Calculated properties

ordered Hf0.5Ti0.5O2 (P-4m2) by GW (G0W0@PBE) -> calculated minimum direct energy gap 3.967 eV
Al2SeS, sheet, on the lattice of Ga2SeS by hybrid DFT (HSE06) -> calculated minimum direct energy gap 3.489 eV
hexagonal-diamond germanium, +3.6% biaxial strain in the (10-10) plane by hybrid DFT (HSE06) -> calculated minimum direct energy gap 0.308 eV
ferroelectric orthorhombic zirconium(IV) oxide by DFT (LDA) -> calculated minimum direct energy gap 3.898 eV; vs measured: ZrO2 (monoclinic, P21/c): smallest direct gap = 5.3 eV (electron energy loss spectroscopy)
CuAu-I ordered InGaAs2 (P-4m2) by hybrid DFT (HSE06) -> calculated minimum direct energy gap 0.715 eV; vs measured: Ga0.5In0.5As (alloy, F-43m): band gap = 0.75 eV
ordered AlSb0.25P0.75 (P-43m) by HSE06@PBE -> calculated minimum direct energy gap 1.221 eV
1T-hafnium(IV) selenide (P-3m1) by optB88-vdW -> calculated minimum direct energy gap 1.422 eV; vs measured: smallest direct gap = 2.02 eV (1T, reflectivity)
MgSiN2 (magnesium silicon nitride) (P3m1) by GW (G0W0@PBE) -> calculated minimum direct energy gap 2.812 eV; vs measured: MgSiN2 (Pna21): smallest direct gap = 6.35 eV (film, optical transmittance)
HfZr3S8, sheet by hybrid DFT (HSE06) -> calculated minimum direct energy gap 2.010 eV
Hf2TiS3Se3 (P3m1), -1.2% biaxial strain in the (0001) plane by r²SCAN0 (remark: doubtful: the step to a band edge, which was taken from another method's bands, may not hold here) -> calculated minimum direct energy gap 1.711 eV
TiSi2O6 (C222) by mBJ -> calculated minimum direct energy gap 5.153 eV
Ba4Nb2O9 (P6_3/m), +2.4% biaxial strain in the (0001) plane by GLLB-SC -> calculated minimum direct energy gap 6.350 eV
TiS2 (titanium disulphide) (P-3m1), on the lattice of SnS2 by vdW-DF-C09 (remark: doubtful: the gap is so narrow that the bands may be crossed or inverted) -> calculated minimum direct energy gap 0.151 eV
Ca2OF2 (Cmmm) by HSE06@PBE -> calculated minimum direct energy gap 5.147 eV
InGaSSe (P-6m2), -3% uniaxial strain along [0001] by DFT (LDA) -> calculated minimum direct energy gap 0.355 eV
Y2GaN3 (I4/mmm), on the lattice of Y2InN3 by LDA (VWN) -> calculated minimum direct energy gap 0.616 eV
zinc-blende gallium mononitride (F-43m), +1.5% uniaxial strain along [111], other dimensions held by mBJ -> calculated minimum direct energy gap 2.792 eV; vs measured: unstrained GaN (zincblende, F-43m): band gap = 3.3 eV (low temperature)
1T-SnSe2 (P-3m1) by GW (G0W0@PBE) -> calculated minimum direct energy gap 1.306 eV; vs measured: smallest direct gap = 1.62 eV (CdI2 type (C6), direct transition, optical absorption)
AgBiNF (P3m1) by DFT (LDA) -> calculated minimum direct energy gap 1.229 eV
BaGeCO (P3m1) by hybrid DFT (HSE06) -> calculated minimum direct energy gap 1.917 eV
ZnTe (zinc telluride) (P6_422) by DFT (r2SCAN) -> calculated minimum direct energy gap 1.042 eV; vs measured: ZnTe (cubic, F-43m): band gap = 2.26 eV (300 K)
Cd2SeSO8 (Pm), +2% biaxial strain in the (001) plane, other dimensions held by HSE06@PBE -> calculated minimum direct energy gap 4.093 eV
PbSrZr2O6 (Cmmm) by WC -> calculated minimum direct energy gap 3.108 eV
HfZrO4 (Pc), at 10 GPa by HSE03 -> calculated minimum direct energy gap 5.757 eV